Computed values

Compound  Symmetry  Functional  Result  observed
Ba<sub>3</sub>P<sub>14</sub>  P2<sub>1</sub>/c  DFT-r2SCAN  volume 25.9 Å³/atom  volume = 24.94 Å³/atom (diffraction)
ClH phase III  -  the RPA on formation and cohesion (on r²SCAN's orbitals)  E<sub>coh</sub> (RPA) 2.30 eV per atom; formation energy in the random phase approximation -0.56 eV per atom  -
Fe<sub>4</sub>Ge<sub>6</sub>Mn  C2  DFT-r2SCAN  G-modulus 71 GPa; Young's modulus 175 GPa  -
LaSiTe<sub>3</sub>  P2<sub>1</sub>/c  a photovoltaic cell's simulation (drift-diffusion, with HSE06's gap and AMSET on r²SCAN's bands)  η<sub>PV</sub> (520 nm laser illumination) 48.8 %; PV cell fill factor under monochromatic laser light at 520 nm 86 %; zero-bias spectral responsivity (SR) at a laser wavelength of 520 nm 412 mA/W; Voc (520 nm laser) 1.39 V  -